Simulation summary

With DFT (PBE), we obtain for NdNi2Bi2 [P4/nmm] a unit-cell parameter a of 4.647 Å and a c-axis length of 10.20 Å.
With DFT (PBEsol), we obtain for MnFeNi6 [P4/mmm] (-1% biaxial strain in the (001) plane) a unit-cell parameter a of 3.464 Å, a c-axis length of 7.082 Å, a density ρ of 9.047 g cm⁻³, an average distance from each atom to its closest neighbor of 2.449 Å, a minimum first-shell distance around Ni of 2.449 Å and a longest Ni–X distance (X = first-shell neighbor) of 2.495 Å.
With DFT (PBEsol), we obtain for ordered ZnS0.4Se0.4Te0.2 [R3m, No. 160] (ε_biax = +0.8% in the (0001) plane) a unit-cell parameter a of 4.001 Å, a c-axis length of 48.52 Å, a density ρ of 5.012 g cm⁻³, an average distance from each atom to its closest neighbor of 2.400 Å, a minimum first-shell distance around Se of 2.422 Å and a longest Se–X distance (X = first-shell neighbor) of 2.449 Å.
With DFT (PBE), we obtain for Ti3Te4 [C2/m] (-1% biaxial strain in the (001) plane) a unit-cell parameter a of 14.26 Å, a b-axis lattice constant of 3.772 Å, a c-axis length of 7.101 Å, a density ρ of 6.499 g cm⁻³, an average distance from each atom to its closest neighbor of 2.750 Å and a minimum first-shell distance around Ti of 2.712 Å.
As measured, Ta (P42/mnm) has a = 10.194, c = 5.313 Å (tetragonal beta-uranium type, X-ray diffraction) and a density of 16.326 g/cm³ (β). With DFT (PBEsol), we obtain for β-Ta [P42/mnm] a unit-cell parameter a of 10.13 Å, a c-axis length of 5.284 Å, a density ρ of 16.63 g cm⁻³, an average distance from each atom to its closest neighbor of 2.704 Å and a shortest interatomic distance involving Ta of 2.634 Å.
With r2SCAN meta-GGA, we obtain for Rb4Pd3Ni3S8 [C2, No. 5] (ε_biax = +1% in the (001) plane) a unit-cell parameter a of 5.936 Å, a b-axis lattice constant of 27.54 Å, a c-axis length of 6.015 Å, a density ρ of 4.199 g cm⁻³, an average distance from each atom to its closest neighbor of 2.520 Å and a minimum first-shell distance around Pd of 2.343 Å.
With DFT (PBEsol), we obtain for K3Cl2Br [I4/mmm, No. 139] (+1% [110] uniaxial strain) a unit-cell parameter a of 4.520 Å, a c-axis length of 19.02 Å, a density ρ of 2.292 g cm⁻³, an average distance from each atom to its closest neighbor of 3.126 Å, a minimum first-shell distance around Cl of 3.101 Å and a longest Cl–X distance (X = first-shell neighbor) of 3.214 Å.
With PBE+D3(BJ), we obtain for Sn3ZnO4 [Pmm2, No. 25] (ε_biax = -2.25% in the (001) plane) a unit-cell parameter a of 3.731 Å, a b-axis lattice constant of 7.598 Å, a c-axis length of 4.717 Å, a density ρ of 6.028 g cm⁻³, an average distance from each atom to its closest neighbor of 2.108 Å and a minimum first-shell distance around O of 1.980 Å.
With r2SCAN meta-GGA, we obtain for LaLuAl2O6 [R32, No. 155] (ε_biax = +1.2% in the (0001) plane) a unit-cell parameter a of 5.367 Å, a c-axis length of 12.79 Å, a density ρ of 7.243 g cm⁻³, an average distance from each atom to its closest neighbor of 1.994 Å, a minimum first-shell distance around O of 1.898 Å and a longest O–X distance (X = first-shell neighbor) of 1.931 Å.
With DFT (PBE), we obtain for TaW2Mo2C5 [P3m1, No. 156] (P = 6 GPa) a unit-cell parameter a of 2.923 Å, a c-axis length of 14.18 Å, a density ρ of 12.66 g cm⁻³, an average distance from each atom to its closest neighbor of 2.190 Å, a minimum first-shell distance around C of 2.166 Å and a longest C–X distance (X = first-shell neighbor) of 2.258 Å.
Calculations on W3SnS6Se2 [Pm, No. 6] (ε_biax = +3% in the (001) plane) with PBE+D3(BJ) yield a unit-cell parameter a of 6.043 Å, a b-axis lattice constant of 3.365 Å, a c-axis length of 11.99 Å, a density ρ of 6.950 g cm⁻³, an average distance from each atom to its closest neighbor of 2.467 Å and a minimum first-shell distance around S of 2.387 Å.
With r2SCAN meta-GGA, we obtain for Ta2W2Mo3 [C2/m] (-2.4% biaxial strain in the (001) plane) a unit-cell parameter a of 17.88 Å, a b-axis lattice constant of 4.409 Å, a c-axis length of 2.866 Å, a density ρ of 15.04 g cm⁻³, an average distance from each atom to its closest neighbor of 2.703 Å and a minimum first-shell distance around Ta of 2.704 Å.